Simulation summary

- Zr3MoC4 (R-3m): PET-MAD-S 1.6 (machine-learned potential) elastic stiffness coefficient c44 180.2 GPa, Hill-averaged Poisson ratio 0.223, vL (polycrystal) 7.856 km/s, speed of sound (shear waves, polycrystal) 4.689 km/s, Debye characteristic temperature from elastic data 669.7 K
- ScSH (P-6m2): PET-OMAD-S (machine-learned potential) elastic stiffness coefficient c44 87.83 GPa, Hill-averaged Poisson ratio 0.150, vL (polycrystal) 7.695 km/s, speed of sound (shear waves, polycrystal) 4.938 km/s, Debye characteristic temperature from elastic data 705.0 K
- Mn5Pb2Al (I4/mmm): DFT-PBEsol elastic stiffness coefficient c44 42.37 GPa
- CdFeRh4Al2 (P4/mmm): MACE-MPA-0 (machine-learned potential) elastic stiffness coefficient c44 97.82 GPa, Hill-averaged Poisson ratio 0.321, vL (polycrystal) 5.596 km/s, speed of sound (shear waves, polycrystal) 2.871 km/s, Debye characteristic temperature from elastic data 393.1 K
- Cs3In3P2 (R-3m): SevenNet-0 (machine-learned potential) (remark: doubtful: it relaxed to a cell whose proportions differ from the given one's by over 8%) elastic stiffness coefficient c44 4.06 GPa, Hill-averaged Poisson ratio 0.395, vL (polycrystal) 2.095 km/s, speed of sound (shear waves, polycrystal) 0.872 km/s, Debye characteristic temperature from elastic data 88.91 K
- HfTiIn4Al6 (I-42m): PET-MAD-S 1.6 (machine-learned potential) elastic stiffness coefficient c44 38.76 GPa, Hill-averaged Poisson ratio 0.252, vL (polycrystal) 4.867 km/s, speed of sound (shear waves, polycrystal) 2.803 km/s, Debye characteristic temperature from elastic data 343.9 K
- RaSnCl6 (R-3): PET-MAD-S 1.6+D3(BJ) (machine-learned potential) elastic stiffness coefficient c44 13.18 GPa, Hill-averaged Poisson ratio 0.281, vL (polycrystal) 3.058 km/s, speed of sound (shear waves, polycrystal) 1.687 km/s, Debye characteristic temperature from elastic data 187.0 K
- rock-salt lanthanum monosulfide: WC elastic stiffness coefficient c44 22.67 GPa, Hill-averaged Poisson ratio 0.296, vL (polycrystal) 5.055 km/s, speed of sound (shear waves, polycrystal) 2.720 km/s, Debye characteristic temperature from elastic data 311.0 K; vs measured: Debye temperature = 276 K (calorimetric, low-temperature specific heat)
- MoCo2Ni (I-4m2): SevenNet-l3i5 (machine-learned potential) elastic stiffness coefficient c44 149.3 GPa, Hill-averaged Poisson ratio 0.345, vL (polycrystal) 6.453 km/s, speed of sound (shear waves, polycrystal) 3.136 km/s, Debye characteristic temperature from elastic data 461.1 K
- Hg5ZnSe5Te (P3): Stillinger-Weber (force field) elastic stiffness coefficient c44 17.67 GPa, Hill-averaged Poisson ratio 0.335, vL (polycrystal) 3.164 km/s, speed of sound (shear waves, polycrystal) 1.575 km/s, Debye characteristic temperature from elastic data 173.2 K
- EuGaPb (P63/mmc): SevenNet-0 (machine-learned potential) elastic stiffness coefficient c44 17.56 GPa, Hill-averaged Poisson ratio 0.372, vL (polycrystal) 2.559 km/s, speed of sound (shear waves, polycrystal) 1.155 km/s, Debye characteristic temperature from elastic data 126.3 K
- InGa3As3Sb (P3m1), at the lattice parameters of InGa3P3Sb: PET-MAD-S 1.6 (machine-learned potential) elastic stiffness coefficient c44 26.16 GPa, Hill-averaged Poisson ratio 0.325, vL (polycrystal) 4.663 km/s, speed of sound (shear waves, polycrystal) 2.373 km/s, Debye characteristic temperature from elastic data 275.8 K